DFT results

Task: estimate the r2SCAN+D4 result for triclinic BHg$_{2}$O$_{3}$ [#2].
Answer: closest approach in energy of the top valence band to the next lower band around the VBM 0.50 eV, minimum eigenvalue of the hole effective-mass tensor 0.81 m0, m$_{h}$* along the heaviest direction 6.52 m0, VB1–VB2 splitting at the VBM 0.77 eV, valence-band effective mass ratio of the heaviest to the lightest in-plane direction 6.1 and lightest in-plane hole effective mass 0.88 m0

Task: estimate the r2SCAN+D4 result for monoclinic H$_{2}$LiO$_{2}$P [#12].
Answer: closest approach in energy of the top valence band to the next lower band around the VBM 0.28 eV, minimum eigenvalue of the hole effective-mass tensor 3.94 m0, m$_{h}$* along the heaviest direction 6.29 m0, VB1–VB2 splitting at the VBM 0.55 eV, valence-band effective mass ratio of the heaviest to the lightest in-plane direction 1.6 and lightest in-plane hole effective mass 3.94 m0

Q: What does r2SCAN+U+rVV10 give for trigonal Br$_{6}$CdMn$_{2}$ [#162]?
A: The closest approach in energy of the top valence band to the next lower band around the VBM is 0.00 eV, the minimum eigenvalue of the hole effective-mass tensor is 2.38 m0 and the VB1–VB2 splitting at the VBM is 0.00 eV.

Q: What does r2SCAN+D4 give for monoclinic I$_{2}$Te$_{2}$Th [#12]?
A: The closest approach in energy of the top valence band to the next lower band around the VBM is 0.25 eV, the minimum eigenvalue of the hole effective-mass tensor is 0.81 m0, the m$_{h}$* along the heaviest direction is 43.95 m0, the VB1–VB2 splitting at the VBM is 0.41 eV, the mean valence-band hole mass parallel to the layers is 2.43 m0 and the energy of the lowest opposite-spin conduction state above the conduction band minimum is 0.00 eV.

Q: What does r2SCAN+U give for tetragonal Br$_{2}$Mn [#122]?
A: The closest approach in energy of the top valence band to the next lower band around the VBM is 0.00 eV, the minimum eigenvalue of the hole effective-mass tensor is 3.22 m0, the m$_{h}$* along the heaviest direction is 5.60 m0 and the VB1–VB2 splitting at the VBM is 0.13 eV.

Q: What does r2SCAN+D4 give for Y2GeI2 [R-3m]?
A: The closest approach in energy of the top valence band to the next lower band around the VBM is 0.00 eV, the minimum eigenvalue of the hole effective-mass tensor is 0.66 m0, the m$_{h}$* along the heaviest direction is 13.39 m0, the VB1–VB2 splitting at the VBM is 0.00 eV and the average in-plane m$_{e}$* is 0.27 m0.

Task: estimate the r2SCAN+D4 result for 2H-MoS$_{2}$.
Answer: closest approach in energy of the top valence band to the next lower band around the VBM 0.52 eV, minimum eigenvalue of the hole effective-mass tensor 0.72 m0, m$_{h}$* along the heaviest direction 0.87 m0, VB1–VB2 splitting at the VBM 1.09 eV and average in-plane m$_{e}$* 0.58 m0
As measured, it has a hole mass of 0.8 m_e (2H, in the basal plane, 20 K, ARPES).

Q: What does r2SCAN+D4 give for ZnBr2 [R-3m]?
A: The closest approach in energy of the top valence band to the next lower band around the VBM is 0.00 eV, the minimum eigenvalue of the hole effective-mass tensor is 1.10 m0, the m$_{h}$* along the heaviest direction is 3.42 m0, the VB1–VB2 splitting at the VBM is 0.53 eV and the average in-plane m$_{e}$* is 0.46 m0.

Task: estimate the r2SCAN+D4 result for trigonal ordered CuI$_{0.5}$Br$_{0.5}$ [#156].
Answer: closest approach in energy of the top valence band to the next lower band around the VBM 0.00 eV, minimum eigenvalue of the hole effective-mass tensor 1.42 m0, m$_{h}$* along the heaviest direction 15.07 m0, VB1–VB2 splitting at the VBM 0.00 eV and mean valence-band hole mass parallel to the layers 1.42 m0

Q: What does r2SCAN+U+rVV10 give for CrOBr [Pmmn]?
A: The closest approach in energy of the top valence band to the next lower band around the VBM is 0.39 eV, the minimum eigenvalue of the hole effective-mass tensor is 0.50 m0, the m$_{h}$* along the heaviest direction is 3.63 m0 and the VB1–VB2 splitting at the VBM is 0.62 eV.

Q: What does r2SCAN+D4 give for orthorhombic AsHg$_{2}$I [#51]?
A: The closest approach in energy of the top valence band to the next lower band around the VBM is 0.00 eV, the minimum eigenvalue of the hole effective-mass tensor is 0.23 m0, the m$_{h}$* along the heaviest direction is 15.91 m0, the VB1–VB2 splitting at the VBM is 0.04 eV and the average effective mass of the heavier carrier is 0.59 m0.

Q: What does r2SCAN+D4 give for orthorhombic Ag$_{2}$O$_{4}$S [#68]?
A: The closest approach in energy of the top valence band to the next lower band around the VBM is 0.54 eV, the minimum eigenvalue of the hole effective-mass tensor is 0.74 m0, the m$_{h}$* along the heaviest direction is 1.39 m0 and the VB1–VB2 splitting at the VBM is 0.68 eV.

Q: What does r2SCAN+D4 give for rhombohedral BiI$_{3}$?
A: The closest approach in energy of the top valence band to the next lower band around the VBM is 0.01 eV, the minimum eigenvalue of the hole effective-mass tensor is 2.13 m0, the m$_{h}$* along the heaviest direction is 2.77 m0, the VB1–VB2 splitting at the VBM is 0.20 eV and the average in-plane m$_{e}$* is 0.69 m0.

Q: What does r2SCAN+D4 give for trigonal BiBr$_{3}$GeS [#156]?
A: The closest approach in energy of the top valence band to the next lower band around the VBM is 0.08 eV, the minimum eigenvalue of the hole effective-mass tensor is 2.22 m0, the m$_{h}$* along the heaviest direction is 2.32 m0, the VB1–VB2 splitting at the VBM is 0.66 eV and the mean valence-band hole mass parallel to the layers is 2.32 m0.

Q: What does r2SCAN+D4 give for hexagonal Ge$_{2}$Sb$_{2}$Te$_{5}$?
A: The closest approach in energy of the top valence band to the next lower band around the VBM is 0.39 eV, the minimum eigenvalue of the hole effective-mass tensor is 0.07 m0, the m$_{h}$* along the heaviest direction is 0.95 m0, the VB1–VB2 splitting at the VBM is 0.69 eV and the N$_{v}$*K* (electrons) is 12.1.

Task: estimate the r2SCAN+D4 result for GeI2 [P63/mmc].
Answer: closest approach in energy of the top valence band to the next lower band around the VBM 0.00 eV, minimum eigenvalue of the hole effective-mass tensor 0.88 m0, m$_{h}$* along the heaviest direction 1.90 m0, VB1–VB2 splitting at the VBM 0.36 eV and average in-plane m$_{e}$* 0.57 m0

Task: estimate the r2SCAN+D4 result for trigonal CCl$_{2}$Mo$_{2}$ [#164].
Answer: closest approach in energy of the top valence band to the next lower band around the VBM 2.51 eV, minimum eigenvalue of the hole effective-mass tensor 1.83 m0, VB1–VB2 splitting at the VBM 2.95 eV and mean valence-band hole mass parallel to the layers 1.83 m0

Task: estimate the r2SCAN+D4 result for monoclinic AgI [#7].
Answer: closest approach in energy of the top valence band to the next lower band around the VBM 0.27 eV, minimum eigenvalue of the hole effective-mass tensor 0.35 m0, VB1–VB2 splitting at the VBM 0.33 eV and average in-plane m$_{e}$* 0.25 m0

Q: What does r2SCAN+D4 give for monoclinic Cu$_{4}$I$_{2}$S [#5]?
A: The closest approach in energy of the top valence band to the next lower band around the VBM is 0.42 eV, the minimum eigenvalue of the hole effective-mass tensor is 0.34 m0, the m$_{h}$* along the heaviest direction is 6.81 m0, the VB1–VB2 splitting at the VBM is 0.53 eV and the average in-plane m$_{e}$* is 0.33 m0.

Q: What does r2SCAN+D4 give for orthorhombic BiIS [#59]?
A: The closest approach in energy of the top valence band to the next lower band around the VBM is 0.00 eV, the minimum eigenvalue of the hole effective-mass tensor is 0.22 m0, the m$_{h}$* along the heaviest direction is 3.89 m0, the VB1–VB2 splitting at the VBM is 0.35 eV and the average in-plane m$_{e}$* is 0.16 m0.

Task: estimate the r2SCAN+D4 result for orthorhombic ClGa$_{4}$P$_{3}$S [#29].
Answer: closest approach in energy of the top valence band to the next lower band around the VBM 0.08 eV, minimum eigenvalue of the hole effective-mass tensor 0.31 m0, VB1–VB2 splitting at the VBM 0.13 eV, mean valence-band hole mass parallel to the layers 0.46 m0, energy of the lowest opposite-spin conduction state above the conduction band minimum 0.00 eV and splitting between the spin-up and spin-down valence band maxima 0.00 eV

Q: What does r2SCAN+D4 give for monoclinic Br$_{2}$NbS [#5]?
A: The closest approach in energy of the top valence band to the next lower band around the VBM is 0.58 eV, the minimum eigenvalue of the hole effective-mass tensor is 18.39 m0, the VB1–VB2 splitting at the VBM is 0.93 eV, the energy of the lowest opposite-spin conduction state above the conduction band minimum is 0.00 eV, the splitting between the spin-up and spin-down valence band maxima is 0.00 eV and the average in-plane m$_{e}$* is 1.48 m0.

Q: What does r2SCAN+D4 give for tetragonal BiIO [#129]?
A: The closest approach in energy of the top valence band to the next lower band around the VBM is 0.00 eV, the minimum eigenvalue of the hole effective-mass tensor is 0.51 m0, the m$_{h}$* along the heaviest direction is 10.54 m0, the VB1–VB2 splitting at the VBM is 0.13 eV and the average in-plane m$_{e}$* is 0.21 m0.

Task: estimate the r2SCAN+D4 result for orthorhombic CuLuS$_{2}$ [#62].
Answer: closest approach in energy of the top valence band to the next lower band around the VBM 0.01 eV, minimum eigenvalue of the hole effective-mass tensor 0.75 m0, m$_{h}$* along the heaviest direction 1.67 m0, VB1–VB2 splitting at the VBM 0.08 eV and limited electron density-of-states effective mass 1.55 m0